{"compound": "zincblende OZn", "system": "+2.4% uniaxial strain along [110]", "method": "PET-MAD-S 1.6 (machine-learned potential)", "cell volume per atom [Å3/atom]": 11.8, "experiment": "unstrained OZn (P63mc): volume = 11.90 Å³/atom (298 K, diffraction)"}
{"compound": "NiAs-type PtSn", "space_group": "P63/mmc", "method": "DFT-r2SCAN", "cell volume per atom [Å3/atom]": 20.3, "experiment": "volume = 19.78 Å³/atom (diffraction)"}